crystal, symmetry, theory, result, lab value
BaOsO3, "Pm-3m, no. 221", r2SCAN, atomic volume 13 Å³ per atom, -
CaBePH, "P3m1, no. 156", r2SCAN, effective mass of electrons 0.56 m_0, -
Li2N, Fm-3m, r2SCAN, atomic volume 9 Å³ per atom, -
Ti3PtN, "I4/mcm, no. 140", PBE, formation energy from the elements -1.2 eV atom⁻¹, -
KCuOF2, "P4/mmm, no. 123", r2SCAN, net magnetic moment μ 0.3 Bohr magnetons per atom, -
Hg2Nb2O7, "Ima2, no. 46", r2SCAN, atomic volume 13 Å³ per atom, -
WSb2O6, "Fmm2, no. 42", HSE06, calculated smallest direct gap 3.35 eV, "WSb2O6 (P-1): band gap = 2.38 eV (nanostructure, UV-vis absorption edge of a suspension)"
Li2PtN2, "P-3m1, no. 164", r2SCAN+rVV10, calculated density 8.69 g/cc; decomposition energy ΔE_d (compound minus competing phases) 283 meV/atom; E_coh per atom 3.95 eV atom⁻¹, -
AgSeF5, "P4, no. 75", "r2SCAN, averaged at 300 K", mean hole effective mass m_h* 1.22 m_0, -
CaCuBi2, "P4/nmm, no. 129", r2SCAN+rVV10, calculated density 8.57 g/cc; E_coh per atom 3.27 eV atom⁻¹; D(E_F) 0.386 per eV per atom, -
orthorhombic perovskite rubidium niobate, -, r2SCAN, effective mass of electrons 0.75 m_0, -
RbInSn2F6, "Fm-3m, no. 225", r2SCAN+rVV10, net magnetic moment μ 0.0 Bohr magnetons per atom, -
MgH2, Pbcn, HSE06, calculated band-gap energy 4.8 eV, -
AsTeI, P3m1, r2SCAN+D4, minimum splitting between the top two valence bands near the VBM 0.59 eV; effective hole mass m_h* along the direction of smallest mass 0.52 m_0; hole effective mass in the heaviest direction 1.05 m_0; energy separation to the next band at the valence band maximum 0.72 eV; heavier-carrier mean m* 0.62 m_0, -
Li2BaCu, "P-6m2, no. 187", r2SCAN, calculated density 2.98 g/cc; decomposition energy ΔE_d (compound minus competing phases) -3 meV/atom; E_coh per atom 2.29 eV atom⁻¹; D(E_F) 0.44 per eV per atom, -
Nb2CCl2, "R-3m, no. 166", r2SCAN+rVV10, calculated density 5.32 g/cc; decomposition energy ΔE_d (compound minus competing phases) -19 meV/atom; E_coh per atom 6.03 eV atom⁻¹; D(E_F) 0.34 per eV per atom, -